Crystal & Space group & Case & observed & Method & Result \\
\hline
Cd2Zn3Se2Te3 & Cm & - & - & DFT-r2SCAN & unit-cell parameter a 14.28 Å; lattice constant b 4.328 Å; cell length c 10.58 Å \\
L12 VRh$_{3}$ & - & tungsten dopant on a vanadium site, on 1 of 8 sublattice sites & - & DFT-r2SCAN & unit-cell parameter a 3.782 Å; mean distance between the dopant and its 12 nearest neighbours 2.685 Å; volumetric strain based on volume per atom 0.629 % \\
Ba$_{2}$MgCu$_{2}$ & P4/mbm & manganese dopant on a copper site, 12.5% Mn doping & - & DFT-r2SCAN & unit-cell parameter a 8.386 Å; cell length c 4.477 Å; mean dopant–nearest-neighbour distance 2.516 Å; volumetric strain based on volume per atom 3.086 % \\
Zr$_{2}$MgTi$_{5}$Ru$_{4}$ & I4mm & closely spaced impurity pair & - & DFT-r2SCAN & unit-cell parameter a 6.191 Å; cell length c 20.61 Å; shortest Mg–Mg distance 3.023 Å \\
ordered InAs$_{0.4}$Sb$_{0.6}$ & C2/m & - & - & DFT-PBEsol & unit-cell parameter a 7.092 Å; lattice constant b 4.094 Å; cell length c 17.71 Å \\
Ni3C & R-3c & Be substituting for Ni, 1 in 24 & - & DFT-r2SCAN & unit-cell parameter a 4.550 Å; cell length c 12.78 Å; mean distance between the dopant and its 2 nearest neighbours 1.887 Å; volumetric strain based on volume per atom -0.461 % \\
RhPt$_{3}$ & P4/mmm & palladium dopant on a platinum site (site 1 of 2), (001)-oriented, in-plane biaxial strain of +2.4%, 1 of 24 sites doped & - & DFT-PBEsol & unit-cell parameter a 3.977 Å; cell length c 3.763 Å; mean distance between the dopant and its 12 nearest neighbours 2.762 Å; volumetric strain based on volume per atom -0.112 % \\
Ga3AlSeTe5 & Cm & Bi substituting for Te (site 2 of 5), 1 in 15 & - & DFT-r2SCAN & unit-cell parameter a 13.92 Å; lattice constant b 4.145 Å; cell length c 12.19 Å; mean distance between the dopant and its 3 nearest neighbours 2.711 Å; volumetric strain based on volume per atom 0.098 % \\
ScAlN2 & C2/m & P substituting for N (site 1 of 4), 1 in 16 & - & DFT-r2SCAN & unit-cell parameter a 13.62 Å; lattice constant b 3.095 Å; cell length c 10.29 Å; mean distance between the dopant and its 6 nearest neighbours 2.373 Å; volumetric strain based on volume per atom 5.912 % \\
Sr$_{3}$Pt$_{4}$Ga$_{7}$ & P-1 & iron dopant on a platinum site (5-fold site), on 1 of 8 sublattice sites & - & DFT-PBEsol & unit-cell parameter a 4.340 Å; lattice constant b 8.294 Å; cell length c 8.510 Å; mean distance between the dopant and its 5 nearest neighbours 2.475 Å; volumetric strain based on volume per atom -0.574 % \\
MnSbS$_{2}$Br & C2/m & - & a = 12.669, b = 3.851, c = 9.585 Å (diffraction, on the paper's own axes) & DFT-r2SCAN & unit-cell parameter a 12.72 Å; lattice constant b 3.847 Å; cell length c 9.634 Å; cell angle beta (conventional cell) 91.63 ° \\
chalcopyrite ZnSiP$_{2}$ & - & ruthenium dopant on a zinc site, 25% Ru doping & - & DFT-r2SCAN & unit-cell parameter a 5.400 Å; cell length c 10.28 Å; mean distance between the dopant and its 4 nearest neighbours 2.271 Å; volumetric strain based on volume per atom -0.992 % \\
hexagonal YGaO3 & P63cm & C substituting for Ga, 1 in 6 & - & DFT-r2SCAN & unit-cell parameter a 6.181 Å; cell length c 11.54 Å; mean distance between the dopant and its 5 nearest neighbours 1.922 Å; volumetric strain based on volume per atom 3.687 % \\
LaRhP & I4$_{1}$md & yttrium dopant on a lanthanum site, on 1 of 10 sublattice sites & - & DFT-r2SCAN & unit-cell parameter a 4.125 Å; cell length c 14.35 Å; mean distance between the dopant and its 12 nearest neighbours 3.105 Å; volumetric strain based on volume per atom -1.042 % \\
BaCa4Pd5 & P4/mmm & Au substituting for Pd (13-fold site), 1 in 20 & - & DFT-r2SCAN & unit-cell parameter a 3.584 Å; cell length c 17.87 Å; mean distance between the dopant and its 13 nearest neighbours 3.333 Å; volumetric strain based on volume per atom 0.457 % \\
KNaNb2O6 & Pm & N substituting for O (site 1 of 6), 1 in 24 & - & DFT-r2SCAN & unit-cell parameter a 4.068 Å; lattice constant b 3.958 Å; cell length c 7.945 Å; mean distance between the dopant and its 2 nearest neighbours 2.032 Å; volumetric strain based on volume per atom 0.463 % \\